crystal & space group & case & lab value & method & result \\
\hline
BaMg$_{2}$Ga$_{2}$N$_{4}$ & No. 83 & - & - & HSE06 & ΔE$_{f}$ -0.66 eV atom⁻¹ \\
TiNb$_{4}$Mo$_{3}$ & No. 123 & - & - & PBEsol & ρ(300 K) for 8 nm × 8 nm wire 20.9 μΩ cm \\
ZrTiZn$_{2}$ & No. 225 & - & - & r2SCAN & V/N 16.8 Å³ per atom \\
LiY$_{6}$Ni$_{2}$ & No. 71 & - & - & r2SCAN & ΔE$_{f}$ -0.15 eV atom⁻¹ \\
Ti4O3N & Pm-3m & - & - & r2SCAN & bulk elastic modulus 230 GPa \\
monoclinic Sr$_{2}$CaWO$_{6}$ & - & - & band gap 3.6 eV (powder, diffuse reflectance) & HSE06 & calculated smallest direct band-gap energy E$_{g}$,dir 4.70 eV \\
Mg$_{3}$VO$_{4}$ & No. 13 & (121) slab & - & r2SCAN+U & ionisation energy 2.50 eV \\
Zn3(PO4)2 & C2/c & - & - & r2SCAN+rVV10 & G-modulus 32 GPa; Young's modulus 79 GPa \\